Simulation summary

HSE06 hybrid DFT gives BaZnTe2O7 (Ama2) (-1% biaxial strain parallel to (001)) an average volume per atom of 14 A^3/atom. Measurements on unstrained BaZnTe2O7 (Ama2) find a volume of 14.12 Å³/atom (296 K, diffraction).